Simulation summary

monoclinic NbZrO4 (P21/m) by PBEsol (remark: doubtful) → density of states within about 0.4 eV of the Fermi level 0.541 states/eV per atom
monoclinic Ni5Te8 (C2/m) by PBE → computed band gap 0.00 eV
BaCaRu2O6 (I-42m) by PBEsol → formation energy -1.82 eV/atom
Pd3Co3Si2Ge (Pm) by MACE-MPA-0 (machine-learned potential) → formation energy -0.39 eV/atom
B2 AlCo by r²SCAN → volume 11.2 Å³/atom
WRh3 (P63/mmc), -1% biaxial strain in the (0001) plane by PBE → strain normal to the (0001) plane 0.692 %
cubic AlFe (Pm-3m), biaxial ε_∥ = -1.2%, (001) plane by PBE → lowest optical phonon at the zone centre (negative if imaginary) 351.1 cm⁻¹
tetragonal GeZnO2 (P4mm) by rev-vdW-DF2 → density 4.688 g/cm³, mean distance to the nearest neighbour 2.022 Å, lattice constant a 3.789 Å, mean distance from the Ge site to its 4 nearest neighbours 2.116 Å
YSc2Al3N6 (C2/m) by PBEsol → shortest distance from Y to its first shell of neighbours 2.283 Å, longest distance from Y to its first shell of neighbours 2.287 Å
triclinic Mo2GaLiO8 (P-1), biaxial ε_∥ = -3.6%, (010) plane by r²SCAN → volume 12.4 Å³/atom; vs observed: unstrained Mo2GaLiO8 (P-1): volume = 12.93 Å³/atom (293 K, diffraction)
trigonal Al3P2As (P3m1) by PBEsol+D3(BJ) → mean electron effective mass 0.31 m_e
orthorhombic TiHfN (Cmmm) by r²SCAN (remark: doubtful: it includes the strain energy of another functional's geometry) → formation energy -1.44 eV/atom
monoclinic ordered Mg0.125Zn0.875O (C2/m) by PBEsol → computed smallest direct gap 1.184 eV
rhombohedral ScLaO3 (R-3c), at a pressure of 2 GPa by PBEsol → hole mass (harmonic mean over directions) 0.815 m_e
rocksalt TiN (Fm-3m) by r2SCAN+rVV10 → volume 9.5 Å³/atom; vs observed: volume = 9.49 Å³/atom (diffraction)
rock-salt BaSe (Fm-3m) by PBE0 → computed smallest direct gap 3.809 eV; vs observed: smallest direct gap = 3.66 eV (NaCl type, single crystal, 2 K, direct gap at X point)
orthorhombic ZrO2 (Pnma) by mBJ → computed band gap 5.23 eV; vs observed: ZrO2 (phase not stated): band gap = 5.8 eV
CsCl-type RbCl, biaxial ε_∥ = -1%, (110) plane by GLLB-SC (remark: doubtful) → hole mass (harmonic mean over directions) 1.673 m_e
monoclinic CuSb4AlTe8 (C2/m), uniaxial strain ε = +2% along [010] by PBE0 → computed band gap 0.21 eV
TiSiC2 (P63mc), at 12 GPa by LDA → volume 10.7 Å³/atom
orthorhombic CuTe by r2SCAN+D3(BJ) → volume 22.4 Å³/atom; vs observed: volume = 22.45 Å³/atom (diffraction)
4H-SiC, initial structure: P63mc by HSE06 → computed smallest direct gap 4.385 eV; vs observed: SiC (3C, F-43m): smallest direct gap = 5.8 eV (X5v-X1c critical point transition, assigned with band calculation, reflectivity)
monoclinic ordered Mg0.125Cd0.5Zn0.375O (Pm), uniaxial strain ε = +2.4% along [001] by revTPSS (remark: doubtful: the gap is so narrow that the bands may be inverted) → hole mass (harmonic mean over directions) 0.186 m_e
δ2-MoN, +2.25% shear deformation between [1-100] and [11-20] by PBE → density of states within about 0.2 eV of the Fermi level 0.469 states/eV per atom, mean Fermi velocity 7.027 10⁵ m/s
trigonal B4N3Sb (P3m1) by GFN1-xTB (tight binding) → density of states within about 0.2 eV of the Fermi level 0.098 states/eV per atom
monoclinic In2Sc4YN7 (Cm), uniaxial strain ε = +1.2% along [010] by PBEsol → volume 12.1 Å³/atom
PtPdSi2 (Pmn21), -3% biaxial strain in the (001) plane by PBE → volume 14.8 Å³/atom
TaB2 (P63/mmc) by TPSS → density of states within about 0.4 eV of the Fermi level 0.093 states/eV per atom
MoSSe, two-dimensional crystal by PBE → lowest optical phonon at the zone centre (negative if imaginary) 200.0 cm⁻¹
HfTi2TaSi4 (Pmmm) by PBEsol → formation energy -0.50 eV/atom
SrTi2Si2 (P-3m1) by r²SCAN → density of states within about 0.2 eV of the Fermi level 0.327 states/eV per atom, spin polarisation near the Fermi level 90.01 %, largest spin moment on one atom 0.851 μB
monoclinic ordered Sn0.75Ge0.25O2 (C2/m), biaxial ε_∥ = -1.5%, (001) plane by HSE06@PBE → computed smallest direct gap 2.911 eV